First-principles data

ordered Ba$_{0.5}$Sr$_{0.5}$ZrO$_{3}$ in Pm
functional: DFT-PBE
formation energy per atom: -3.26 eV/atom

SnGe$_{2}$O$_{6}$ in C222
functional: SCAN
remark: doubtful: it includes the strain energy of another functional's geometry
formation energy per atom: -1.58 eV/atom

RhCo in Imma
functional: DFT-PBE
remark: doubtful: it includes the strain energy of another functional's geometry
formation energy per atom: 0.23 eV/atom

Li2Pd in P6/mmm
functional: DFT-PBE
formation energy per atom: -0.38 eV/atom

RuCuAl$_{4}$ in P4/mmm
functional: MACE-MPA-0 (machine-learned potential)
formation energy per atom: -0.33 eV/atom

TaVN$_{2}$ in Imm2
functional: DFT-PBEsol
remark: doubtful: it includes the strain energy of another functional's geometry
formation energy per atom: -1.30 eV/atom

ordered PbSi$_{1.5}$Ge$_{1.5}$C in R3m
functional: DFT (LDA)
remark: doubtful: it includes the strain energy of another functional's geometry
formation energy per atom: 0.53 eV/atom

ZnIn$_{6}$GeN$_{8}$ in P3m1
functional: DFT (LDA)
remark: doubtful: it includes the strain energy of another functional's geometry
formation energy per atom: -0.35 eV/atom

ordered Hf$_{0.5}$Zr$_{0.5}$O$_{2}$ in I4$_{1}$/a
functional: SevenNet-0 (machine-learned potential)
formation energy per atom: -3.44 eV/atom

Al3NAs2 in P3m1
functional: DFT-PBE
formation energy per atom: -0.41 eV/atom

Cs$_{2}$AgNiF$_{6}$ in R-3m
functional: PBE+U
formation energy per atom: -2.35 eV/atom

rhodium germanide in Pm-3m
functional: DFT-PBE
formation energy per atom: -0.29 eV/atom
measured: RhGe (Pnma): formation enthalpy = -113.8 kJ/mol, or -0.5897 eV/atom (direct synthesis calorimetry)

La4N2Te3 in Pnnm
functional: SevenNet-l3i5 (machine-learned potential)
formation energy per atom: -1.64 eV/atom

Sc$_{2}$AlN$_{3}$ in Immm
functional: DFT-PBE
formation energy per atom: -1.58 eV/atom

Fe$_{4}$PtNi$_{5}$ in P2/m
functional: DFT-PBE
remark: doubtful: it includes the strain energy of another functional's geometry
formation energy per atom: -0.05 eV/atom

AgSn$_{2}$SbBr$_{8}$ in P4mm
functional: DFT (LDA)
remark: doubtful: it includes the strain energy of another functional's geometry
formation energy per atom: -0.67 eV/atom